Calculated properties

Compound & Space group & System & Theory & Remark & Computed bandgap energy [eV] & measured \\
\hline
Ag2CdSnS2Se2 & P1 & - & DFT-HSE06 & - & 1.09 & - \\
Y2AgSe & Cmcm & (110) surface, 3.9 Å film & r2SCAN+SOC & - & 0.00 & - \\
V5Al3 intermetallic & I-4m2 & (100)-oriented surface, film 9.2 angstroms in thickness & HSEsol & - & 0.00 & - \\
BaZnIn3 intermetallic & I4mm & (100)-oriented surface, film 4.7 angstroms in thickness & DFT-PBEsol & - & 0.00 & - \\
Lu2Au2In intermetallic & P4/mbm & - & DFT-r2SCAN & - & 0.00 & - \\
Zr8NbMoGa6 intermetallic & I-42m & - & DFT-PBEsol & - & 0.00 & - \\
MnRhNiAl intermetallic & F-43m & (110)-oriented surface, film 4.1 angstroms in thickness & DFT-PBEsol & - & 0.00 & - \\
ZrTa3Ga2 intermetallic & Fmm2 & (110)-oriented surface, film 6.7 angstroms in thickness & DFT-HSE06 & - & 0.00 & - \\
magnesium yttrium rhodium antimonide (MgYRh4Sb2) & R-3m & (11-20)-oriented surface, film 4.4 angstroms in thickness & DFT-HSE06 & - & 0.00 & - \\
VPd11 & Cmmm & (010) surface, 17.4 Å film & HSEsol & - & 0.00 & - \\
CdAu2SiSe4 & Pmn2_1 & - & DFT-HSE06 & - & 1.73 & - \\
lithium silver ruthenium oxide (LiAg3Ru2O6) & C2/m & (010)-oriented surface, film 13.3 angstroms in thickness & DFT-PBEsol & doubtful: the cell isn't fully relaxed & 0.00 & bulk LiAg3Ru2O6 (C2/m): band gap 0.1 eV (powder, optical conductivity) \\
sodium peroxide (NaO) & Immm & (010)-oriented surface, film 14.5 angstroms in thickness & HISS & - & 3.85 & - \\
magnesium copper zinc selenide (MgCuZn2Se4) & I-42m & (100)-oriented surface, film 11.2 angstroms in thickness & r2SCAN+D3(BJ) & - & 1.43 & - \\
BeCd4SSe4 & R3m & (11-20) surface, 4.1 Å film & DFT-HSE06 & - & 3.08 & - \\
YInSeS2 & Cm & - & HSE06+D3 & - & 1.31 & - \\